compound; space group; case; functional; remark; result; lab value
Sr₂LuNbO₆; #38; -; MACE-MPA-0 (machine-learned potential); -; cell volume per atom 15 Å³/atom; -
Sr₂CuTeO₆; #87; (001) plane strained biaxially by +0.8%; GGA-PBEsol; -; cell volume per atom 13 Å³/atom; unstrained Sr2CuTeO6 (I4/m): volume = 12.49 Å³/atom (diffraction)
InGaAs₂; #8; uniaxial [100] strain of -1.2%; GGA-PBE; doubtful: the gap is so narrow that the bands may be crossed or inverted; computed E_gap 0.0 eV; Ga0.5In0.5As (alloy, F-43m): band gap = 0.72 eV (polycrystal, 300 K, direct, n = 5e16 to 2.5e18 cm-3, photoconductivity)
Mg₃SnO₄; -; sheet; GGA-PBE; doubtful; CBM depth below vacuum 3.0 eV; -